DFT results

When LaSbTi2O6 (R3) is calculated with PET-OMat-S (machine-learned potential), the atomic volume is 12.9 Å³ per atom. When trigonal HfV<sub>4</sub>S<sub>5</sub>Se<sub>5</sub> (P3m1) is calculated with PBE+D3(BJ) (remark: doubtful), the total magnetic moment per atom is 0.23 μB per atom. We ran HSE06@PBE on K3MoF6 (Fm-3m) (at 10 GPa) and found that its total magnetic moment per atom is 0.30 μB per atom. We ran r2SCAN on wurtzite ZnO (P63mc) and found that its atomic volume is 11.8 Å³ per atom. In the lab, ZnO (P63mc) shows a volume of 11.90 Å³/atom (293 K, diffraction). When tetragonal strontium hafnate (SrHfO<sub>3</sub>) (P4/mbm) (under biaxial strain of -3% in the (110) plane) is calculated with PET-OMAD-S (machine-learned potential), the E<sub>strain</sub> is 31.73 meV atom⁻¹ and the mean biaxial stress (tension positive) is -13.26 GPa. We ran PBEsol on monoclinic Fe<sub>3</sub>CoPd<sub>3</sub> (Cm) (in the Fe<sub>3</sub>CoNi<sub>3</sub> lattice) and found that its average nearest-neighbour interatomic distance is 2.414 Å and its average distance from the Pd site to its 12 nearest neighbors is 2.491 Å. We ran r2SCAN on trigonal HgZnSe<sub>2</sub> (P3m1) (under biaxial strain of +1% in the (0001) plane) and found that its ε<sub>zz</sub> (z normal to the (0001) plane) is -0.747 %. When rhombohedral Au<sub>4</sub>Zn (R-3m) (under biaxial strain of -1.2% in the (0001) plane) is calculated with PBE, the length of lattice vector a is 2.894 Å, the lattice parameter c is 35.52 Å, the ρ<sub>calc</sub> is 16.50 g/cc, the average nearest-neighbour interatomic distance is 2.803 Å, the d<sub>min</sub>(Zn–first shell) is 2.742 Å and the maximum first-shell Zn–neighbour separation r<sub>max</sub> is 2.894 Å. We ran r2SCAN+rVV10 on ZnCdPb2O4 (I4mm) and found that its E<sub>f</sub> is -1.11 eV atom⁻¹. When monoclinic TaNS (P2<sub>1</sub>/c) is calculated with LDA, the atomic volume is 13.1 Å³ per atom. When orthorhombic Pt<sub>3</sub>Zn<sub>3</sub>SnSb (Pmm2) (+1.5% (100) biaxial strain, out-of-plane dimension fixed) is calculated with LDA, the density of electronic states g(E) within roughly 0.2 eV on either side of the Fermi level is 0.307 states/eV per atom. We ran PET-OMat-S (machine-learned potential) on monoclinic Ag<sub>3</sub>CuIn<sub>2</sub>Sn<sub>2</sub> (Pm) (+2.4% (100) biaxial strain, out-of-plane dimension fixed) and found that its E<sub>strain</sub> is 8.036 meV atom⁻¹ and its mean biaxial stress (tension positive) is 2.337 GPa. We ran WC on hexagonal chromium arsenide (CrAs) (P6<sub>3</sub>/mmc) and found that its density of electronic states g(E) within roughly 0.2 eV on either side of the Fermi level is 0.591 states/eV per atom, its Fermi-surface average of v<sub>F</sub> is 4.343 10⁵ m/s, its spin polarization P close to the Fermi level is 30.57 % and its maximum site-projected spin moment is 2.417 μB. In experiments on CrAs (MnP type, Pnma), the ordered moment is 1.67 μB (for Cr, double-helix order). When trigonal TaZrC (P3m1) (in the TaVC lattice) is calculated with PBEsol, the theoretical band-gap energy is 0.00 eV. We ran PBE on monoclinic W<sub>3</sub>Mo<sub>5</sub>N<sub>8</sub> (Cm) (+0.5% [001] uniaxial strain) and found that its density of electronic states g(E) within roughly 0.4 eV on either side of the Fermi level is 0.405 states/eV per atom, its E<sub>strain</sub> is 0.323 meV atom⁻¹ and its uniaxial stress σ (positive in tension) is 2.731 GPa. We ran PBE on monoclinic Fe<sub>6</sub>Co (C2/m) (under biaxial strain of -0.8% in the (001) plane) and found that its length of lattice vector a is 16.20 Å, its b-axis lattice constant is 3.987 Å, its lattice parameter c is 2.480 Å, its ρ<sub>calc</sub> is 8.207 g/cc, its average nearest-neighbour interatomic distance is 2.440 Å and its d<sub>min</sub>(Fe–first shell) is 2.439 Å. We ran LDA on orthorhombic Ta<sub>2</sub>ReMoS<sub>8</sub> (Pmm2) and found that its atomic volume is 17.2 Å³ per atom. We ran AM05 on monoclinic HgMnS<sub>2</sub> (Cm) and found that its total magnetic moment per atom is 0.00 μB per atom. When monoclinic La<sub>2</sub>Ni<sub>7</sub>AlGe<sub>2</sub> (P2/m) is calculated with PBE, the length of lattice vector a is 5.167 Å, the b-axis lattice constant is 4.051 Å, the lattice parameter c is 8.797 Å and the angle β between the conventional lattice vectors a and c is 91.10 degrees. When 312 MAX phase Ti<sub>3</sub>C<sub>2</sub>Ge (-3% [1-100] uniaxial strain) is calculated with WC, the theoretical band-gap energy is 0.00 eV. Experiment gives unstrained Ti3C2Ge (MAX phase, P63/mmc) a band gap of 0 eV (a metal, no gap). When trigonal Ga<sub>2</sub>AlN<sub>3</sub> (P3m1) is calculated with PBEsol, the C13 is 85.23 GPa, the C33 is 406.9 GPa and the C44 is 94.61 GPa. When SmBCO (samarium barium copper oxide) is calculated with PBEsol, the length of lattice vector a is 3.803 Å, the b-axis lattice constant is 3.875 Å, the lattice parameter c is 11.53 Å, the ρ<sub>calc</sub> is 7.110 g/cc, the average nearest-neighbour interatomic distance is 2.073 Å and the d<sub>min</sub>(Ba–first shell) is 2.723 Å. In the lab, it shows a = 3.85, b = 3.906, c = 11.734 Å (diffraction, on the paper's own axes). When gallium nitride (GaN) is calculated with PBEsol+D3(BJ), the theoretical smallest valence-to-conduction band gap at the same k-point is 1.923 eV. Experiment gives it a band gap of 3.4 eV (hexagonal). We ran GW (G0W0@PBE) on cubic PbClI (F-43m) and found that its theoretical smallest valence-to-conduction band gap at the same k-point is 3.503 eV.